{"formula": "fluorite-type SiO2", "sg": "Fm-3m", "xc": "r²SCAN", "cell volume per atom [Å3/atom]": 7.8, "measured": "SiO2 (P3221): volume = 12.57 Å³/atom (diffraction)"}
{"formula": "Pd5Ag3", "sg": "Cmmm", "xc": "EAM (force field)", "remark": "without LO-TO splitting", "highest phonon wavenumber at q = 0 (without LO–TO splitting) [cm^-1]": 202}
{"formula": "Tb2B", "sg": "R-3m", "xc": "r²SCAN", "enthalpy of formation [eV atom⁻¹]": -0.10}
{"formula": "ordered Zr0.5Ti0.5V2", "sg": "F-43m", "xc": "mBEEF", "cell volume per atom [Å3/atom]": 15.4}
{"formula": "KNaS", "sg": "P4/nmm", "xc": "r²SCAN", "hole eff. mass (directional harmonic avg.) [m0]": 2.759}
{"formula": "Pb2GeTe2F2", "sg": "P-4m2", "case": "lattice parameters set to Ba2GeTe2F2 values", "xc": "PET-MAD-S 1.6 (machine-learned potential)", "remark": "without LO-TO splitting", "highest phonon wavenumber at q = 0 (without LO–TO splitting) [cm^-1]": 199}
{"formula": "LaNiN", "sg": "P42/mmc", "xc": "HSE", "calculated VBM–CBM gap [eV]": 0.00}
{"formula": "Bi4Se3O4", "sg": "Amm2", "xc": "HSE", "cell volume per atom [Å3/atom]": 19.7}
{"formula": "Pb3Mg3Se5Te", "sg": "P3m1", "case": "lattice parameters set to Cd3Mg3Se5Te values", "xc": "r²SCAN", "mean nearest-neighbor separation [Å]": 2.596, "mean bond length between the Pb site and its 4 nearest neighbours [Å]": 2.820}
{"formula": "SnTaNbS5O", "sg": "Cm", "xc": "r²SCAN", "remark": "doubtful: the cell and its end members may not have kept one structure", "enthalpy of mixing ΔH_mix from the Cm end members SnTaNbO6 and SnTaNbS6 [meV/atom]": 9.880}
{"formula": "Ta2CSe2", "sg": "R-3m", "xc": "HSE06+D3(BJ)", "enthalpy of formation [eV atom⁻¹]": -0.94}
{"formula": "MgWRu2", "sg": "P4/mmm", "xc": "MS-PBEl", "cell volume per atom [Å3/atom]": 14.9}
{"formula": "ordered Mg0.5Cd0.5S0.5Te0.5", "sg": "Pmm2", "xc": "HSE", "calculated VBM–CBM gap [eV]": 1.91}
{"formula": "RhPd", "sg": "I4_1/amd", "xc": "r²SCAN", "crystal density [g/cm³]": 12.18, "mean nearest-neighbor separation [Å]": 2.721, "lattice parameter a [Å]": 3.849, "c-axis length [Å]": 7.709, "mean bond length between the Pd site and its 12 nearest neighbours [Å]": 2.723}
{"formula": "ZnInAsSe", "sg": "R3m", "case": "biaxial ε∥ = +1%, (0001) plane", "xc": "r²SCAN", "E(ε) − E(0) [meV/atom]": 1.825, "average of the two in-plane principal stresses (tension taken as positive) [GPa]": 1.178}
{"formula": "wurtzite MgSe", "sg": "P6_3mc", "case": "biaxial ε∥ = -1.2%, (10-10) plane", "xc": "PET-MAD-S 1.6 (machine-learned potential)", "cell volume per atom [Å3/atom]": 26.1}
{"formula": "YC", "sg": "R-3m", "case": "on the lattice of YB", "xc": "r²SCAN", "basal-plane ρλ [10⁻¹⁶ Ω m²]": 9.265, "(ρλ)_c [10⁻¹⁶ Ω m²]": 84.83}
{"formula": "CuAgCdGeTe4", "sg": "I-4", "xc": "DFT-LDA", "vt (polycrystal) [km/s]": 1.655, "Debye temperature derived from elastic moduli [K]": 180.0}
{"formula": "LiYS2", "sg": "I41/amd", "case": "+0.8% biaxial strain in the (001) plane", "xc": "GGA-PBEsol", "εs": 20.8}
{"formula": "PbCd3Se3Te", "sg": "Pmm2", "xc": "optPBE-vdW", "cell volume per atom [Å3/atom]": 34.3}
{"formula": "CaNi3ZnAl", "sg": "P2/m", "xc": "PET-OMat-S (machine-learned potential)", "incompressibility [GPa]": 102}
{"formula": "stannite-type CuZn2InS4", "case": "[110] axis strained uniaxially by +0.8%", "xc": "PET-MAD-S 1.6 (machine-learned potential)", "cell volume per atom [Å3/atom]": 20.5}
{"formula": "InGa2N2As", "sg": "Imm2", "case": "biaxial ε∥ = +0.75%, (001) plane", "xc": "GGA-PBEsol", "remark": "without LO-TO splitting", "highest phonon wavenumber at q = 0 (without LO–TO splitting) [cm^-1]": 519}
{"formula": "CuCo5", "sg": "P-62m", "xc": "PET-OMat-S (machine-learned potential)", "lowest optical phonon frequency at Γ (imaginary shown as negative) [cm^-1]": 144.1}
{"formula": "ordered Mg0.25Zn0.75O", "sg": "R-3m", "case": "at 2 GPa", "xc": "GGA-PBEsol", "remark": "without LO-TO splitting", "highest phonon wavenumber at q = 0 (without LO–TO splitting) [cm^-1]": 585}
{"formula": "SrCd5O6", "sg": "C2/m", "xc": "MACE-MPA-0+D3(BJ) (machine-learned potential)", "VRH shear modulus G [GPa]": 43.39, "Hill Young's modulus EH [GPa]": 115.6, "highest Γ-point phonon frequency of the simulation cell [cm^-1]": 443.8, "Poisson's ratio (Voigt–Reuss–Hill average)": 0.332, "polycrystalline longitudinal elastic wave velocity vl [km/s]": 4.807, "vt (polycrystal) [km/s]": 2.409}
{"formula": "Na4HgSb2", "sg": "R-3m", "xc": "r²SCAN", "isotropic average of the lattice thermal conductivity tensor at 300 K [W m-1 K-1]": 1.149, "phonon thermal conductivity κph in the plane normal to c at 300 K [W m-1 K-1]": 1.239, "κL,c(300 K) [W m-1 K-1]": 0.969, "lattice thermal conductivity (κxx + κyy + κzz)/3 at 300 K with one isotope per element [W m-1 K-1]": 1.151}
{"formula": "CoPb2", "sg": "I4/mcm", "xc": "optB88-vdW", "cell volume per atom [Å3/atom]": 21.3}
{"formula": "RhPt", "sg": "P4/mmm", "xc": "WC", "DOS near EF (about ±0.2 eV) [states/eV per atom]": 1.780}
{"formula": "HfZrTiS6", "sg": "P3m1", "case": "[11-20] axis strained uniaxially by -1.5%", "xc": "PET-OMat-S+D3(BJ) (machine-learned potential)", "E(ε) − E(0) [meV/atom]": 1.826, "uniaxial stress (tension positive) [GPa]": -1.919}
{"formula": "SrRuHgH6", "sg": "R3m", "xc": "GGA-PBEsol", "Debye temperature derived from elastic moduli [K]": 261.1}
{"formula": "Pt6AuSb", "sg": "Fm-3m", "xc": "DFT-LDA", "enthalpy of formation [eV atom⁻¹]": -0.09}